Relaxed structures from a DFT study of K on Li's site in LiNbO3 (R3c)

They can include metastable forms and reference structures, such as a clean host or a free molecule. Learned potentials proposed many of the starting structures, and made any amorphous part.

A periodic cell (KLi15Nb16O48), relaxed in r2SCAN with forces of up to 0.16 eV/Å left:
80
Lattice="-5.1376 -8.8986 0 -10.2753 0 0 -5.1376 -2.9662 -9.2559" pbc="T T T"
Li -12.84 -7.39 -9.225
Li -7.722 -7.424 -9.223
Li -10.253 -2.977 -9.23
Nb -17.91 -10.367 -8.531
Nb -12.882 -10.326 -8.531
Nb -15.432 -6 -8.53
Nb -10.271 -5.931 -8.515
O -9.311 -10.567 -7.661
O -14.557 -10.542 -7.656
O -17.257 -8.815 -7.655
O -14.418 -7.341 -7.652
O -9.287 -7.311 -7.651
O -11.961 -6.105 -7.656
O -14.767 -4.45 -7.661
O -9.574 -4.388 -7.65
O -6.744 -2.784 -7.66
O -12.149 -8.822 -7.629
O -6.832 -6.118 -7.632
O -11.838 -2.86 -7.628
Li -7.688 -4.429 -6.952
Li -15.409 -8.902 -6.897
Li -10.25 -8.922 -6.948
Li -12.868 -4.463 -6.943
Nb -5.136 -2.965 -6.274
Nb -12.84 -7.424 -6.221
Nb -7.696 -7.409 -6.222
Nb -10.28 -2.96 -6.223
O -10.928 -10.305 -5.4
O -8.673 -8.798 -5.36
O -13.554 -5.884 -5.362
O -8.409 -5.871 -5.35
O -6.158 -4.311 -5.399
O -13.74 -3.177 -5.391
O -8.596 -3.111 -5.351
O -16.096 -10.328 -5.324
O -13.83 -8.778 -5.324
O -16.31 -7.591 -5.317
O -11.156 -7.572 -5.342
O -11.258 -4.347 -5.348
Li -12.8 -10.368 -4.641
Li -10.271 -5.93 -4.608
Li -5.166 -5.904 -4.637
Li -12.848 -1.522 -4.634
Nb -10.253 -8.885 -3.957
Nb -12.836 -4.47 -3.956
Nb -7.723 -4.439 -3.958
Nb -15.408 -8.898 -3.898
O -11.929 -9.108 -3.118
O -6.699 -5.778 -3.114
O -9.388 -4.599 -3.053
O -4.264 -4.606 -3.075
O -12.196 -2.914 -3.11
O -6.984 -2.903 -3.073
O -4.16 -1.393 -3.07
O -6.78 -9.094 -2.962
O -14.751 -7.382 -2.958
O -9.56 -7.366 -3.046
O -11.873 -5.834 -3.047
O -9.291 -1.332 -2.954
Li -12.814 -7.457 -2.303
Li -7.677 -7.379 -2.306
Li -10.322 -2.967 -2.299
Li -5.134 -2.969 -2.313
Nb -10.271 -5.931 -1.619
Nb -5.14 -5.807 -1.637
Nb -7.596 -1.543 -1.639
Nb -2.676 -1.546 -1.635
O -13.126 -8.803 -0.791
O -6.357 -6.978 -0.794
O -11.339 -2.014 -0.778
O -8.339 -8.87 -0.696
O -11.185 -7.275 -0.68
O -13.794 -6.142 -0.688
O -8.652 -6.046 -0.674
O -10.982 -4.464 -0.686
O -5.859 -4.305 -0.736
O -3.617 -2.924 -0.735
O -8.698 -2.782 -0.693
O -5.938 -1.676 -0.729
K -15.403 -8.896 -0.479

A periodic cell (KLi15Nb16O48, charge +2), relaxed in r2SCAN with forces of up to 0.20 eV/Å left:
80
Lattice="-5.1376 -8.8986 0 -10.2753 0 0 -5.1376 -2.9662 -9.2559" pbc="T T T"
Li -12.863 -7.404 -9.22
Li -7.647 -7.331 -9.22
O -10.578 -9.75 -9.056
Nb -17.772 -10.331 -8.699
Nb -15.431 -5.966 -8.513
Nb -10.344 -5.937 -8.517
Nb -12.923 -10.363 -8.444
O -9.576 -10.296 -8.142
O -17.293 -8.819 -7.653
O -14.787 -4.35 -7.713
O -9.654 -4.349 -7.685
O -14.579 -10.553 -7.633
O -14.468 -7.3 -7.593
O -9.321 -7.261 -7.627
O -12.018 -6.1 -7.638
O -6.843 -6.11 -7.634
O -11.952 -2.784 -7.596
O -6.789 -2.842 -7.602
O -12.33 -8.808 -7.548
Li -10.366 -8.834 -6.964
Li -7.793 -4.485 -6.962
Li -12.923 -4.394 -7.007
Li -15.447 -8.875 -6.878
Nb -12.889 -7.391 -6.18
Nb -7.719 -7.429 -6.232
Nb -10.281 -2.983 -6.201
Nb -5.206 -3.05 -6.247
O -10.93 -10.308 -5.464
O -13.761 -3.143 -5.461
O -8.703 -8.813 -5.39
O -11.188 -7.568 -5.351
O -11.265 -4.393 -5.356
O -16.095 -10.337 -5.323
O -13.865 -8.744 -5.257
O -16.338 -7.597 -5.3
O -13.622 -5.857 -5.286
O -8.368 -5.868 -5.312
O -6.106 -4.36 -5.286
O -8.628 -3.163 -5.329
Li -12.824 -10.385 -4.651
Li -12.866 -1.535 -4.693
Li -10.241 -5.984 -4.637
Li -5.177 -5.969 -4.595
Nb -10.289 -8.924 -3.992
Nb -12.769 -4.487 -3.995
Nb -15.451 -8.913 -3.911
Nb -7.688 -4.508 -3.883
O -11.964 -9.125 -3.153
O -12.216 -2.892 -3.161
O -9.595 -7.385 -3.083
O -7.017 -2.906 -3.081
O -4.205 -1.398 -3.054
O -6.831 -9.115 -3.007
O -11.824 -5.789 -3.003
O -9.374 -4.616 -2.994
O -4.225 -4.558 -3.01
O -6.708 -5.811 -2.924
O -9.339 -1.334 -2.95
O -14.866 -7.378 -2.834
Li -12.836 -7.472 -2.412
Li -7.773 -7.481 -2.437
Li -10.312 -2.967 -2.321
Li -5.194 -2.932 -2.303
Nb -2.692 -1.601 -1.674
Nb -7.643 -1.535 -1.654
Nb -10.148 -5.944 -1.63
Nb -4.931 -5.712 -1.631
O -13.201 -8.761 -0.854
O -8.428 -6.209 -0.775
O -13.523 -5.994 -0.839
O -11.37 -2.156 -0.819
K -15.539 -8.957 -0.666
O -8.148 -8.847 -0.708
O -11.087 -7.343 -0.659
O -5.905 -4.349 -0.73
O -3.679 -2.899 -0.727
O -8.715 -2.772 -0.679
O -5.991 -1.678 -0.739
O -10.841 -4.579 -0.59
Li -5.038 -0.102 -0.02

A periodic cell (KLi15Nb16O48, charge +4), relaxed in r2SCAN with forces of up to 0.41 eV/Å left:
80
Lattice="-5.1376 -8.8986 0 -10.2753 0 0 -5.1376 -2.9662 -9.2559" pbc="T T T"
Li -7.691 -7.398 -9.207
Li -10.261 -3.047 -9.17
Li -12.822 -7.328 -9.137
Nb -15.375 -5.97 -8.505
Nb -10.261 -5.931 -8.496
Nb -12.95 -10.408 -8.38
Nb -17.957 -10.294 -8.376
O -14.696 -10.497 -7.677
O -9.384 -10.544 -7.617
O -17.214 -8.775 -7.617
O -14.343 -7.32 -7.629
O -9.27 -7.279 -7.597
O -11.922 -6.145 -7.581
O -6.784 -6.142 -7.631
O -14.715 -4.424 -7.638
O -9.63 -4.37 -7.593
O -6.726 -2.859 -7.633
O -12.166 -8.939 -7.526
O -11.938 -2.835 -7.547
Li -7.705 -4.486 -7.054
Li -12.849 -4.488 -7.026
Li -10.287 -8.875 -6.908
Li -15.385 -8.82 -6.887
Nb -5.144 -2.969 -6.283
Nb -12.852 -7.423 -6.18
Nb -7.68 -7.402 -6.219
Nb -10.3 -2.922 -6.191
O -10.893 -10.346 -5.36
O -8.411 -5.83 -5.352
O -6.161 -4.325 -5.381
O -16.121 -10.328 -5.251
O -13.864 -8.762 -5.255
O -8.656 -8.775 -5.328
O -16.326 -7.574 -5.262
O -11.151 -7.616 -5.312
O -11.261 -4.344 -5.306
O -13.733 -3.161 -5.328
O -8.613 -3.039 -5.33
Li -10.289 -5.956 -5.16
O -13.544 -5.924 -5.242
Li -12.77 -10.302 -4.704
Li -5.167 -5.92 -4.671
Li -2.571 -1.462 -4.548
Nb -7.685 -4.449 -4.063
Nb -10.216 -8.939 -3.955
Nb -12.831 -4.342 -4.031
Nb -15.437 -8.894 -3.886
O -11.916 -9.158 -3.184
O -6.698 -5.716 -3.149
O -11.921 -5.838 -2.961
O -9.415 -4.574 -3.026
O -4.245 -4.558 -2.999
O -12.152 -2.946 -3.029
O -6.956 -2.913 -3.04
O -4.111 -1.4 -3.029
O -6.796 -9.143 -2.922
O -9.521 -7.432 -2.925
O -14.895 -7.349 -2.859
O -9.26 -1.204 -2.82
Li -12.933 -7.495 -2.745
Li -7.627 -7.429 -2.634
Li -5.063 -2.912 -2.29
Li -10.273 -2.836 -2.278
Nb -10.323 -5.86 -1.976
Nb -5.094 -5.663 -1.694
Nb -7.516 -1.623 -1.738
Nb -2.652 -1.53 -1.55
O -12.773 -8.408 -0.977
O -6.884 -6.835 -0.94
O -11.484 -7.641 -0.769
O -8.196 -6.094 -0.758
O -5.916 -4.307 -0.691
O -3.617 -2.937 -0.708
O -8.653 -2.69 -0.666
O -11.266 -2.018 -0.736
O -5.959 -1.647 -0.688
O -8.367 -8.945 -0.552
O -13.947 -6.108 -0.555
O -10.721 -4.711 -0.565
K -15.344 -8.728 -0.547

A periodic cell (KLi15Nb16O48, charge -1, atomic moments summing to 0.9 μB), relaxed in r2SCAN with forces of up to 0.11 eV/Å left:
80
Lattice="-5.1376 -8.8986 0 -10.2753 0 0 -5.1376 -2.9662 -9.2559" pbc="T T T"
Li -12.824 -7.409 -9.233
Li -7.722 -7.409 -9.237
Li -10.243 -2.989 -9.23
Nb -12.872 -10.356 -8.585
Nb -10.264 -5.973 -8.56
Nb -17.911 -10.361 -8.534
Nb -15.428 -5.992 -8.54
O -9.316 -10.557 -7.671
O -14.427 -7.337 -7.655
O -9.279 -7.33 -7.652
O -14.76 -4.442 -7.677
O -6.737 -2.801 -7.661
O -14.568 -10.535 -7.649
O -17.247 -8.82 -7.65
O -12.186 -8.845 -7.577
O -11.966 -6.089 -7.646
O -6.828 -6.121 -7.634
O -9.602 -4.405 -7.63
O -11.853 -2.857 -7.633
Li -10.268 -8.931 -6.956
Li -7.702 -4.433 -6.969
Li -15.395 -8.904 -6.91
Li -12.864 -4.452 -6.949
Nb -12.806 -7.414 -6.264
Nb -10.244 -2.955 -6.276
Nb -5.15 -2.966 -6.284
Nb -7.701 -7.411 -6.223
O -10.932 -10.306 -5.402
O -8.667 -8.806 -5.356
O -13.57 -5.874 -5.358
O -8.41 -5.871 -5.354
O -6.148 -4.322 -5.397
O -13.747 -3.168 -5.41
O -8.577 -3.111 -5.355
O -16.098 -10.327 -5.314
O -13.83 -8.72 -5.275
O -16.321 -7.583 -5.314
O -11.135 -7.567 -5.344
O -11.261 -4.312 -5.327
Li -12.795 -10.348 -4.657
Li -10.273 -5.91 -4.626
Li -5.163 -5.906 -4.643
Li -12.843 -1.547 -4.645
Nb -10.252 -8.878 -3.959
Nb -12.828 -4.497 -4.008
Nb -7.721 -4.434 -3.957
Nb -15.397 -8.939 -3.942
O -11.93 -9.107 -3.121
O -11.869 -5.848 -3.056
O -6.707 -5.779 -3.116
O -9.388 -4.6 -3.056
O -4.265 -4.589 -3.07
O -12.228 -2.917 -3.099
O -6.974 -2.906 -3.071
O -4.176 -1.39 -3.07
O -9.55 -7.368 -3.042
O -9.286 -1.354 -2.957
O -6.79 -9.078 -2.942
O -14.788 -7.403 -2.909
Li -12.835 -7.465 -2.323
Li -7.66 -7.383 -2.305
Li -10.34 -2.972 -2.325
Li -5.122 -2.975 -2.295
Nb -5.094 -5.822 -1.688
Nb -2.64 -1.534 -1.683
Nb -10.286 -5.934 -1.623
Nb -7.599 -1.544 -1.64
O -13.138 -8.807 -0.793
O -11.32 -2.012 -0.784
O -8.352 -8.867 -0.691
O -11.184 -7.289 -0.685
O -6.364 -6.923 -0.746
O -13.763 -6.135 -0.694
O -8.675 -6.034 -0.673
O -10.995 -4.467 -0.691
O -5.854 -4.302 -0.723
O -3.609 -2.881 -0.705
O -8.689 -2.796 -0.694
O -5.947 -1.666 -0.734
K -15.417 -8.871 -0.511

A periodic cell (KLi15Nb16O48, charge +1, atomic moments summing to 0.9 μB), relaxed in r2SCAN with forces of up to 0.28 eV/Å left:
80
Lattice="-5.1376 -8.8986 0 -10.2753 0 0 -5.1376 -2.9662 -9.2559" pbc="T T T"
Li -12.851 -7.399 -9.203
Li -7.73 -7.409 -9.248
Li -10.242 -2.987 -9.2
Nb -12.873 -10.355 -8.534
Nb -17.91 -10.323 -8.479
Nb -15.449 -5.988 -8.521
Nb -10.268 -5.938 -8.508
O -14.561 -10.56 -7.661
O -9.319 -10.572 -7.655
O -14.414 -7.334 -7.674
O -11.963 -6.111 -7.66
O -14.759 -4.45 -7.655
O -6.735 -2.813 -7.668
O -17.225 -8.794 -7.633
O -12.168 -8.835 -7.638
O -9.283 -7.31 -7.641
O -6.837 -6.107 -7.617
O -9.589 -4.391 -7.641
O -11.862 -2.848 -7.612
Li -10.275 -8.92 -6.964
Li -7.704 -4.416 -6.98
Li -15.374 -8.904 -6.918
Li -12.864 -4.463 -6.948
Nb -5.136 -2.972 -6.277
Nb -12.845 -7.421 -6.231
Nb -7.697 -7.411 -6.215
Nb -10.286 -2.955 -6.215
O -10.929 -10.316 -5.415
O -8.667 -8.803 -5.362
O -11.161 -7.589 -5.357
O -13.552 -5.887 -5.359
O -6.163 -4.323 -5.38
O -13.748 -3.181 -5.379
O -16.098 -10.326 -5.311
O -13.849 -8.769 -5.334
O -16.32 -7.571 -5.299
O -8.429 -5.868 -5.334
O -11.263 -4.347 -5.342
O -8.603 -3.107 -5.337
Li -12.8 -10.348 -4.698
Li -10.309 -5.947 -4.686
Li -5.146 -5.902 -4.626
Li -12.847 -1.536 -4.628
Nb -10.245 -8.897 -3.974
Nb -12.845 -4.464 -3.961
Nb -7.709 -4.473 -3.997
Nb -15.416 -8.885 -3.903
O -11.933 -9.132 -3.162
O -6.725 -5.777 -3.09
O -4.265 -4.627 -3.066
O -12.197 -2.918 -3.104
O -6.962 -2.92 -3.073
O -4.155 -1.399 -3.073
O -6.782 -9.094 -2.958
O -14.766 -7.368 -2.957
O -9.582 -7.373 -3.043
O -11.879 -5.844 -3.044
O -9.393 -4.58 -3.024
O -9.281 -1.298 -2.932
Li -12.847 -7.446 -2.432
Li -7.687 -7.412 -2.289
Li -5.093 -2.991 -2.322
Li -10.33 -2.905 -2.343
Nb -10.249 -5.867 -1.7
Nb -7.546 -1.609 -1.714
Nb -5.143 -5.811 -1.612
Nb -2.67 -1.54 -1.633
O -12.992 -8.672 -0.881
O -6.349 -7.012 -0.781
O -11.327 -2.006 -0.775
O -8.349 -8.877 -0.697
O -11.215 -7.32 -0.672
O -8.702 -6.096 -0.678
O -10.988 -4.491 -0.666
O -5.875 -4.304 -0.735
O -3.628 -2.914 -0.736
O -8.685 -2.72 -0.691
O -5.948 -1.661 -0.727
O -13.808 -6.118 -0.647
K -15.293 -8.911 -0.505

A periodic cell (KLi15Nb16O48, charge +3, atomic moments summing to 0.9 μB), relaxed in r2SCAN with forces of up to 0.72 eV/Å left:
80
Lattice="-5.1376 -8.8986 0 -10.2753 0 0 -5.1376 -2.9662 -9.2559" pbc="T T T"
Li -12.852 -7.418 -9.213
Li -7.655 -7.344 -9.213
O -10.534 -9.8 -8.932
Nb -17.639 -10.332 -8.768
Nb -15.44 -5.952 -8.521
Nb -10.341 -5.942 -8.511
Nb -12.97 -10.377 -8.426
O -9.595 -10.281 -8.074
O -17.318 -8.833 -7.658
O -9.645 -4.35 -7.697
O -14.811 -4.32 -7.738
O -14.613 -10.524 -7.614
O -12.287 -8.818 -7.582
O -14.459 -7.296 -7.609
O -9.325 -7.272 -7.618
O -12.018 -6.098 -7.638
O -6.844 -6.122 -7.636
O -11.927 -2.795 -7.619
O -6.802 -2.827 -7.59
Li -12.934 -4.384 -7.06
Li -7.789 -4.491 -6.969
Li -15.462 -8.845 -6.867
Li -10.4 -8.751 -6.81
Nb -12.91 -7.388 -6.196
Nb -7.736 -7.426 -6.232
Nb -5.215 -3.052 -6.228
Nb -10.278 -2.983 -6.208
O -13.756 -3.149 -5.485
O -10.931 -10.313 -5.443
O -8.726 -8.808 -5.388
O -11.207 -7.579 -5.351
O -11.251 -4.413 -5.369
O -16.107 -10.353 -5.316
O -13.87 -8.753 -5.278
O -16.339 -7.617 -5.321
O -13.626 -5.868 -5.278
O -8.369 -5.871 -5.308
O -6.115 -4.373 -5.286
O -8.63 -3.161 -5.336
Li -10.234 -6.004 -4.655
Li -5.19 -5.993 -4.656
Li -12.888 -1.525 -4.709
Li -12.832 -10.38 -4.647
Nb -10.302 -8.91 -3.969
Nb -12.721 -4.482 -4.036
Nb -15.463 -8.923 -3.936
Nb -7.677 -4.5 -3.894
O -12.222 -2.891 -3.164
O -11.972 -9.12 -3.125
O -9.594 -7.367 -3.096
O -4.23 -4.495 -3.052
O -7.027 -2.905 -3.071
O -6.828 -9.114 -3.005
O -11.829 -5.783 -3.007
O -9.376 -4.599 -3
O -4.202 -1.382 -3.044
O -9.338 -1.323 -2.951
O -14.871 -7.366 -2.853
O -6.702 -5.803 -2.931
Li -7.769 -7.474 -2.459
Li -12.844 -7.476 -2.442
Li -10.317 -2.949 -2.334
Li -5.208 -2.879 -2.308
Nb -10.109 -5.902 -1.656
Nb -4.874 -5.653 -1.748
Nb -2.694 -1.611 -1.677
Nb -7.668 -1.534 -1.645
O -13.242 -8.765 -0.81
O -8.42 -6.207 -0.776
O -13.532 -6.031 -0.841
O -11.356 -2.15 -0.826
K -15.601 -8.919 -0.735
O -8.145 -8.85 -0.697
O -11.016 -7.384 -0.699
O -5.872 -4.446 -0.679
O -3.68 -2.909 -0.735
O -8.72 -2.789 -0.685
O -6.008 -1.722 -0.745
O -10.863 -4.598 -0.587
Li -5.015 -0.159 -0.06

A periodic cell (KLi37Nb38O114), relaxed in r2SCAN:
190
Lattice="7.7065 10.3818 4.6279 12.8441 -1.4831 -4.6279 -5.1376 11.8649 -4.6279" pbc="T T T"
O 8.357 8.901 -7.646
O 6.098 10.558 -7.647
O 8.662 11.685 -7.646
Li 5.14 8.908 -6.94
Li 10.265 8.892 -6.937
Li 7.716 13.341 -6.939
Nb 7.706 10.381 -6.253
Nb 10.284 5.935 -6.232
Nb 2.567 10.371 -6.232
Nb 10.267 14.837 -6.232
O 12.155 3.142 -5.389
O 9.287 4.572 -5.357
O 6.815 5.771 -5.362
O 11.955 5.795 -5.354
O 9.585 7.474 -5.365
O 1.609 8.995 -5.354
O 6.706 9.028 -5.364
O -0.789 10.149 -5.389
O 4.248 10.21 -5.363
O 9.377 10.194 -5.363
O 1.883 11.918 -5.358
O 7.033 11.924 -5.364
O 12.145 11.917 -5.363
O 4.157 13.459 -5.363
O 9.284 13.462 -5.364
O 11.946 14.657 -5.357
O 9.553 16.355 -5.354
O 11.75 17.855 -5.39
O 4.448 7.466 -5.347
O 11.86 9.019 -5.348
O 6.809 14.661 -5.346
Li 10.282 2.981 -4.621
Li 2.576 7.405 -4.61
Li 7.702 7.429 -4.618
Li 12.849 7.428 -4.61
Li 0.009 11.853 -4.621
Li 5.15 11.862 -4.617
Li 10.266 11.856 -4.618
Li 7.693 16.314 -4.61
Li 12.829 16.315 -4.62
Nb 10.235 0.04 -3.903
Nb 7.715 4.46 -3.926
Nb 12.841 4.461 -3.914
Nb 0.01 8.894 -3.914
Nb 5.141 8.906 -3.921
Nb 10.265 8.898 -3.921
Nb 2.572 13.334 -3.926
Nb 7.711 13.34 -3.922
Nb -2.514 13.361 -3.902
Nb 12.829 13.351 -3.926
Nb 15.396 17.742 -3.902
Nb 10.265 17.789 -3.914
O 8.555 -0.159 -3.05
O 5.825 1.551 -3.054
O 13.831 3.087 -3.05
O 6.031 4.301 -3.065
O 3.259 5.988 -3.053
O 13.531 6.01 -3.055
O 1.009 7.523 -3.055
O -1.674 8.724 -3.051
O 13.734 8.727 -3.054
O 13.809 11.972 -3.065
O 16.293 13.167 -3.055
O 3.277 14.872 -3.064
O 0.999 16.426 -3.055
O 6.124 16.429 -3.054
O 8.578 17.611 -3.055
O 10.957 1.565 -3.018
O 3.553 3.079 -3.033
O 8.695 3.102 -3.037
O 11.17 4.285 -3.032
O 8.397 6.001 -3.047
O 6.135 7.545 -3.044
O 11.259 7.537 -3.047
O 3.465 8.726 -3.047
O 8.594 8.726 -3.04
O 0.694 10.429 -3.031
O 5.828 10.44 -3.039
O 10.948 10.439 -3.044
O 16.106 10.436 -3.032
O -1.554 11.974 -3.019
O 3.567 11.974 -3.047
O 8.695 11.979 -3.04
O 0.906 13.165 -3.038
O 6.034 13.16 -3.045
O 11.154 13.17 -3.047
O -1.847 14.916 -3.05
O 8.393 14.88 -3.046
O 13.516 14.878 -3.037
O 11.252 16.431 -3.031
O 16.409 16.387 -3.05
O 3.458 17.628 -3.034
O 13.714 17.604 -3.019
O 10.961 19.333 -3.05
Li 7.702 1.494 -2.303
Li 5.14 5.95 -2.313
Li 10.273 5.94 -2.302
Li 15.37 5.909 -2.311
Li 0.002 5.981 -2.311
Li 2.577 10.379 -2.302
Li 7.706 10.381 -2.297
Li 12.827 10.375 -2.313
Li 0.011 14.829 -2.303
Li 5.151 14.82 -2.314
Li 10.269 14.825 -2.302
Li 15.405 14.821 -2.302
Li 7.747 19.255 -2.31
Nb -0.004 3.093 -1.656
Nb 17.872 7.35 -1.656
Nb 5.249 20.703 -1.657
Nb 5.178 2.988 -1.618
Nb 10.278 2.963 -1.6
Nb 2.567 7.424 -1.606
Nb 7.706 7.414 -1.601
Nb 12.837 7.41 -1.606
Nb -0.004 11.863 -1.599
Nb 5.136 11.866 -1.601
Nb 10.276 11.865 -1.601
Nb 15.373 11.889 -1.618
Nb 2.568 16.268 -1.618
Nb 7.714 16.311 -1.606
Nb 12.844 16.317 -1.599
O 2.3 0.096 -0.791
O 4.447 4.53 -0.758
O 4.249 7.236 -0.755
O 12.16 8.962 -0.757
O 14.403 10.485 -0.759
O 19.316 10.842 -0.792
O 6.709 14.948 -0.757
O 4.268 16.131 -0.758
O 1.499 20.21 -0.788
O 4.246 1.682 -0.659
O 1.611 2.751 -0.701
O 6.855 2.801 -0.746
O 9.582 4.52 -0.728
O 6.721 6.044 -0.741
O 11.845 6.047 -0.74
O 1.586 6.06 -0.725
O 9.38 7.249 -0.721
O 14.507 7.244 -0.724
O 17.36 8.921 -0.702
O 1.882 8.965 -0.74
O 7.024 8.957 -0.716
O 4.155 10.498 -0.721
O 9.281 10.503 -0.715
O 1.691 11.689 -0.726
O 6.813 11.685 -0.715
O 11.954 11.699 -0.74
O 16.969 11.738 -0.657
O 4.441 13.404 -0.741
O 9.582 13.398 -0.721
O 14.697 13.436 -0.747
O 1.566 14.91 -0.746
O 11.844 14.938 -0.727
O 9.39 16.134 -0.739
O 1.902 17.73 -0.662
O 7.023 17.842 -0.725
O 4.143 19.475 -0.702
Li 2.56 4.443 0.006
Li 7.708 4.45 0.013
Li 5.134 8.881 -0.008
Li 10.293 8.906 -0.01
Li 15.422 8.895 0.005
Li 2.567 13.347 0.014
Li 7.691 13.361 -0.009
Li 12.842 13.35 0.013
Li 5.136 17.808 0.005
Nb 5.116 5.903 0.684
Nb 10.26 5.904 0.697
Nb 2.551 10.409 0.697
Nb 7.706 10.381 0.711
Nb 12.879 10.378 0.684
Nb 10.306 14.832 0.698
Nb 5.121 14.863 0.684
O 5.786 7.471 1.509
O 11.186 10.173 1.506
O 6.145 13.5 1.506
O 3.447 5.754 1.578
O 10.997 7.46 1.558
O 3.53 8.992 1.557
O 13.842 9.008 1.578
O 8.59 14.691 1.557
O 5.828 16.383 1.579
O 8.695 9.052 1.655
O 6.059 10.189 1.653
O 8.362 11.902 1.655
Li 7.661 7.405 2.316
Li 10.307 11.83 2.313
Li 5.153 11.907 2.312
K 7.707 10.383 4.137

A periodic cell (KLi37Nb38O114, charge +2), relaxed in r2SCAN:
190
Lattice="7.7065 10.3818 4.6279 12.8441 -1.4831 -4.6279 -5.1376 11.8649 -4.6279" pbc="T T T"
O 8.409 11.956 -8.176
O 8.346 8.969 -7.721
O 6.082 10.523 -7.651
Li 5.088 8.888 -6.962
Li 10.229 8.923 -6.966
Li 7.626 13.426 -6.967
Nb 7.625 10.314 -6.273
Nb 10.276 5.951 -6.234
Nb 2.548 10.324 -6.204
Nb 10.271 14.819 -6.224
O 9.346 10.227 -5.453
O 12.149 3.116 -5.408
O 6.825 5.758 -5.365
O 11.944 5.791 -5.357
O 9.558 7.478 -5.378
O 11.829 9.02 -5.38
O -0.803 10.136 -5.393
O 4.255 10.185 -5.371
O 7.043 11.93 -5.435
O 9.27 13.44 -5.393
O 11.738 17.868 -5.386
O 9.294 4.563 -5.344
O 4.455 7.464 -5.347
O 1.598 8.959 -5.337
O 6.721 9 -5.346
O 1.904 11.896 -5.347
O 12.153 11.911 -5.344
O 4.134 13.463 -5.316
O 11.943 14.638 -5.341
O 6.796 14.67 -5.344
O 9.559 16.347 -5.347
Li 0.073 11.8 -4.654
Li 10.256 11.849 -4.66
Li 10.301 2.969 -4.615
Li 2.562 7.385 -4.605
Li 7.704 7.412 -4.585
Li 12.826 7.428 -4.618
Li 5.149 11.855 -4.627
Li 7.69 16.303 -4.609
Li 12.832 16.306 -4.626
O 12.542 0.656 -4.463
Nb -2.354 13.412 -4.1
Nb 7.767 4.465 -3.937
Nb 12.818 4.457 -3.908
Nb -0.016 8.873 -3.912
Nb 5.106 8.893 -3.894
Nb 10.256 8.907 -3.949
Nb 2.572 13.317 -3.897
Nb 7.705 13.315 -3.936
Nb 12.857 13.331 -3.911
Nb 15.42 17.748 -3.929
Nb 10.244 17.771 -3.912
Nb 10.19 0.035 -3.85
O 5.845 1.545 -3.058
O 3.586 3.065 -3.068
O 6.03 4.302 -3.082
O 3.272 5.994 -3.062
O 13.511 6.011 -3.056
O 11.239 7.56 -3.053
O -1.697 8.714 -3.051
O 8.586 8.731 -3.057
O 13.718 8.723 -3.06
O 0.646 10.437 -3.055
O 5.831 10.43 -3.05
O 10.94 10.446 -3.073
O 16.09 10.418 -3.062
O 6.028 13.132 -3.062
O 0.873 13.156 -3.052
O 10.944 19.341 -3.067
O 8.557 -0.173 -3.027
O 10.804 1.592 -2.957
O 8.656 3.107 -2.998
O 13.827 3.108 -3.048
O 11.151 4.27 -3.027
O 8.405 6.01 -3.048
O 1.001 7.522 -3.048
O 6.124 7.541 -3.043
O 3.44 8.735 -3.034
O -1.658 12.033 -3.016
O 3.55 11.961 -3.013
O 8.7 11.973 -3.047
O 13.863 11.98 -3.006
O 16.348 13.133 -3.025
O 11.172 13.168 -3.035
O -1.868 14.907 -3.047
O 3.27 14.852 -3.034
O 8.376 14.859 -3.049
O 13.528 14.866 -3.029
O 1.009 16.424 -3.034
O 6.115 16.414 -3.027
O 11.262 16.434 -3.035
O 16.414 16.394 -3.05
O 3.467 17.611 -2.992
O 8.569 17.59 -3.04
O 13.728 17.611 -3.021
Li 10.269 14.828 -2.356
Li 7.7 1.475 -2.256
Li 10.279 5.949 -2.298
Li 15.352 5.886 -2.312
Li -0.009 6.019 -2.3
Li 5.149 5.973 -2.302
Li 2.541 10.375 -2.303
Li 7.713 10.381 -2.324
Li 12.836 10.372 -2.321
Li 0.016 14.831 -2.274
Li 5.152 14.793 -2.278
Li 15.43 14.796 -2.323
Li 7.734 19.233 -2.313
Nb 5.25 3.044 -1.685
Nb 0.223 3.198 -1.691
Nb 17.874 7.309 -1.683
Nb 5.243 20.692 -1.672
Nb 2.562 7.409 -1.595
Nb 7.72 7.415 -1.603
Nb 12.829 7.396 -1.609
Nb 5.143 11.839 -1.6
Nb 15.449 11.846 -1.617
Nb -0.019 11.868 -1.613
Nb 10.301 11.864 -1.616
Nb 2.6 16.244 -1.572
Nb 7.712 16.276 -1.597
Nb 12.888 16.35 -1.633
Nb 10.25 2.978 -1.55
O 2.244 0.106 -0.863
O 1.898 2.9 -0.873
O 4.475 4.517 -0.761
O 4.239 7.22 -0.755
O 12.191 8.972 -0.763
O 17.199 11.611 -0.762
O 11.983 11.677 -0.758
O 9.401 16.113 -0.752
O 1.493 20.137 -0.814
O 4.306 1.638 -0.686
O 6.852 2.802 -0.737
O 9.543 4.548 -0.71
O 11.829 6.043 -0.738
O 1.573 6.059 -0.724
O 6.727 6.05 -0.737
O 14.495 7.233 -0.722
O 9.376 7.259 -0.705
O 1.868 8.962 -0.745
O 7.029 8.965 -0.725
O 17.529 8.965 -0.736
O 4.16 10.48 -0.718
O 9.3 10.515 -0.702
O 14.491 10.473 -0.72
O 1.665 11.678 -0.737
O 6.834 11.688 -0.719
O 4.491 13.367 -0.689
O 9.601 13.385 -0.707
O 14.789 13.379 -0.726
O 1.573 14.881 -0.725
O 6.74 14.905 -0.692
O 11.882 14.929 -0.748
O 4.279 16.072 -0.711
O 7.02 17.81 -0.714
O 4.141 19.458 -0.711
O 1.908 17.691 -0.612
Li 2.611 4.522 0.035
Li 7.699 4.456 0.049
Li 15.443 8.843 0.003
Li 5.139 8.856 -0.03
Li 10.325 8.909 -0.031
Li 2.589 13.323 0.017
Li 7.728 13.323 -0.039
Li 12.905 13.31 -0.044
Li 5.133 17.756 0.006
Nb 10.426 14.836 0.628
Nb 5.137 5.881 0.693
Nb 10.256 5.887 0.714
Nb 2.524 10.376 0.677
Nb 7.706 10.368 0.673
Nb 12.896 10.363 0.682
Nb 5.197 14.793 0.749
O 5.785 7.479 1.493
O 11.206 10.161 1.498
O 3.46 5.734 1.576
O 10.995 7.458 1.554
O 3.509 8.988 1.576
O 13.848 9.003 1.602
O 8.692 9.051 1.637
O 6.059 10.169 1.611
O 8.65 14.73 1.575
O 5.83 16.361 1.596
O 8.312 11.899 1.732
O 6.169 13.441 1.712
Li 5.062 11.817 2.178
Li 10.307 11.803 2.192
Li 7.672 7.395 2.279
K 7.609 10.352 3.917
